First-principles data

Formula & Symmetry & Case & Functional & Remark & Result & measured \\
\hline
Ca$_{3}$LuPd$_{4}$ intermetallic & No. 229 & - & DFT (r2SCAN) & - & mean linear thermal expansion at 300 K in the full quasi-harmonic approximation by r2SCAN 20.6 10⁻⁶/K; share of the other modes' expansion at 300 K that stiffening modes cancel, by r2SCAN 0.0 % & - \\
W$_{3}$Pt intermetallic & No. 223 & - & DFT (r2SCAN) & - & magnetic moment 0.00 μB/atom & - \\
CsNaHfF6 & F-43m & - & DFT (r2SCAN) & - & density 4.44 g/cm³; energy above competing phases 33 meV/atom; cohesive energy 5.15 eV/atom & - \\
NaInTe$_{2}$ (sodium indium telluride) & No. 140 & - & r2SCAN+rVV10 with independent particles and G0W0's gap, at long wavelengths & - & long-wave birefringence by independent particles 0.295; long-wave refractive index by independent particles 2.77 & - \\
perovskite-type CeRh$_{3}$B & - & - & DFT (r2SCAN) & - & density 10.24 g/cm³; energy above competing phases -1 meV/atom; cohesive energy 6.09 eV/atom; states at Fermi level 0.81 per eV per atom & - \\
LiCdSn$_{4}$ intermetallic & No. 123 & - & DFT (r2SCAN) & - & magnetic moment 0.00 μB/atom & - \\
Li$_{2}$SrNF & No. 63 & - & r2SCAN+rVV10 & - & density 3.30 g/cm³; cohesive energy 3.82 eV/atom & - \\
ScInSe$_{2}$ (scandium indium selenide) & No. 166 & temperature: 600, bands: hse06, carriers: electrons, doping: 19 & r2SCAN's bands fitted to HSE06's (with spin-orbit coupling) & - & band gap of the bands used, in HSE06 with spin-orbit coupling 0.44 eV & - \\
YCrS$_{3}$ (yttrium chromium sulfide) & No. 62 & - & DFT (r2SCAN) & - & hole mass in the heaviest direction 2.26 mₑ; holes' distance to the next band at their edge 0.31 eV; electrons' least distance to the next band, among the states near their edge 0.37 eV; holes' least distance to the next band, among the states near their edge 0.04 eV; distance from the electrons' edge to the other spin's 0.00 eV; distance from the holes' edge to the other spin's 0.00 eV & - \\
LiP2 & C2/m & temperature: 300 & Boltzmann equation in PET-MAD, on a structure that the potential relaxed and DFT didn't & - & mean lattice thermal conductivity at 300 K by the Boltzmann equation in a learned potential 4.20 W/(m K); lattice thermal conductivity in its best direction at 300 K by the Boltzmann equation in a learned potential 8.78 W/(m K); lattice thermal conductivity in its worst direction at 300 K by the Boltzmann equation in a learned potential 1.75 W/(m K); ratio of the best direction's lattice thermal conductivity to the worst's at 300 K by the Boltzmann equation in a learned potential 5.02; mean lattice thermal conductivity with one isotope of each element at 300 K by the Boltzmann equation in a learned potential 4.22 W/(m K); mean width of the phonons, as a share of their frequency, at 300 K by the Boltzmann equation in a learned potential 5.2 % & - \\
LiSrBr$_{3}$ (lithium strontium bromide) & No. 63 & - & r2SCAN, of the electrons alone & - & refractive index 1.821; birefringence 0.019 & - \\
Hf2TiGeO8 & I-4 & - & a learned potential, harmonic, on a structure that the potential relaxed and DFT didn't & - & lowest optical phonon at Γ (negative if imaginary) by a learned potential 135 cm⁻¹; highest phonon at Γ without the LO shift by a learned potential 813 cm⁻¹; lowest phonon among the waves that double the cell (negative if imaginary) by a learned potential 44 cm⁻¹; most imaginary phonon (negative, or 0 if there is none) by a learned potential 0 cm⁻¹; top of the phonon spectrum by a learned potential 904 cm⁻¹; mean phonon frequency by a learned potential 410 cm⁻¹ & - \\
La$_{3}$AlB (lanthanum aluminum boride) & No. 221 & - & DFT (r2SCAN) & - & volume 30.0 Å³/atom & - \\
Hf$_{2}$Cu intermetallic & No. 140 & - & anisotropic Eliashberg theory in PBEsol & - & superconducting temperature by anisotropic Eliashberg theory 8.2 K & - \\
CaTa2O6 & Pm-3 & - & DFT (r2SCAN) & - & volume 13.1 Å³/atom & CaTa2O6 (Pnma): volume 12.41 Å³/atom (diffraction) \\
Tl$_{3}$InCl$_{4}$ (thallium indium chloride) & No. 59 & - & r2SCAN+rVV10 & - & density 6.17 g/cm³; energy above competing phases 27 meV/atom; cohesive energy 3.02 eV/atom & - \\
LiBiOF$_{2}$ & No. 129 & - & DFT (r2SCAN) & - & magnetic moment 0.00 μB/atom & - \\
NaCa$_{2}$ScO$_{4}$ (sodium calcium scandium oxide) & No. 42 & - & DFT (r2SCAN) & - & magnetic moment 0.00 μB/atom & - \\
Be(N$_{3}$)$_{2}$ & No. 84 & - & r2SCAN+rVV10 & - & volume 13.0 Å³/atom & - \\
KSr$_{3}$SiCl$_{3}$ & No. 221 & - & hybrid DFT (HSE06) & - & computed band gap 0.60 eV & - \\
PdIBr & No. 14 & - & an independent-particle absorption spectrum (r2SCAN+rVV10, shifted to HSE06's gap) & - & photon energy at which absorption reaches 1 per μm 1.81 eV; electronic permittivity by independent particles 10.53; spread of the onset of absorption between polarisations 0.12 eV; computed height of the onset of absorption above the band gap 0.07 eV & - \\
AcB$_{2}$C$_{2}$ & No. 127 & - & DFT (r2SCAN) & - & volume 12.5 Å³/atom & - \\
Na2BaZrS4 & I-42d & - & DFT (r2SCAN) & - & volume 26.1 Å³/atom & - \\
CaDyReH6 & F-43m & - & DFT (r2SCAN) & 4f moments left out & magnetic moment 0.00 μB/atom & - \\